First-principles data

As3 Ge2 Mg2 P1 (C2), tin-for-germanium substitution, 1 out of 8 by r2SCAN0 -> calculated largest energy gap near the Fermi level 2.633 eV, calculated energy gap between occupied and unoccupied states 2.633 eV
F6 K1 Mn1 Rb1 (F-43m), (110) face, 5.9 Å thick layer by r2SCAN+rVV10 (remark: doubtful: it includes the strain energy of another functional's geometry) -> surface energy σ 0.24 J/m²
Mg2CdZn2Se5 (Imm2) by HISS -> calculated direct band gap 2.813 eV, m_h* (harmonic average over directions) 0.552 m_0
Bi1 Cu1 O3, (001)-oriented slab, ~13 Å thick, indexed on the ordered crystal's axes, outermost Bi replaced by Sb by HSE -> electron affinity (EA) 5.24 eV
Ba1 Pt4 Si4 (I4/m), (100) face, 4.2 Å thick layer by GGA-PBEsol -> E_vac − E_F 4.57 eV
Al3 As6 Ga1 In6 P4 (Pm) by PBE0 -> calculated VBM–CBM gap 1.83 eV
Ba2 In1 Zn1 (Fm-3m), (110) face, 5.8 Å thick layer by HSE -> E_vac − E_F 2.47 eV
N3 Ti2 V1 (P21/m) by PET-OMAD-S (machine-learned potential) -> cell volume per atom 9.0 Å³ per atom
Cu1 H2 O5 Se1 (P-1), neutral missing hydrogen atom (site 2 of 2), 36-atom supercell by GGA-PBEsol (remark: doubtful) -> M_tot per cell 3 Bohr magnetons
Pd2 V1 (Immm), (100) face, 12.1 Å thick layer by r²SCAN -> electronic DOS in a window of about ±0.2 eV centered on the Fermi energy 0.886 states/eV per atom
Al5 Ga1 N8 Sc2 (Cm), neutral missing aluminum atom (site 4 of 4), 64-atom supercell by DD-r2SCANH -> calculated energy gap between occupied and unoccupied states 2.259 eV, M_tot per cell 3 Bohr magnetons, largest on-site spin moment 0.581 Bohr magnetons
Au2SiTe4 (I-42m), (101) surface, 5.2 Å film by GGA-PBEsol -> surface energy σ 0.28 J/m²
Ag1 Al1 Co2 (P3m1), (11-20) face, 4.0 Å thick layer by r2SCAN+rVV10 (remark: doubtful: it includes the strain energy of another functional's geometry) -> surface energy σ 1.84 J/m²
Hf1 Se10 Sn4 (P-3m1), sulfur-for-selenium substitution (site 2 of 5), 10% S doping by HSE06+D3 -> length of lattice vector a 3.784 angstrom, unit cell dimension c 31.65 angstrom, average of the 3 shortest interatomic distances from the doping site 2.558 angstrom, volumetric strain based on volume per atom -0.981 %
Al1 Cu5 Zn2, (100)-oriented slab, approximately 7 Å in thickness, {110}-oriented with respect to the parent tetragonal axes by HSE -> calculated VBM–CBM gap 0.00 eV
zirconium trisulfide (ZrS3) (P21/m), yttrium-for-zirconium substitution, 1 out of 8 by vdW-DF2 (remark: doubtful: the moment doesn't fit the electron count, so bands are partly filled on this k-mesh) -> calculated largest energy gap near the Fermi level 1.135 eV, calculated energy gap between occupied and unoccupied states 0.000 eV [measured: undoped ZrS3 (P21/m): optical gap = 2.0 eV (rounded literature value)]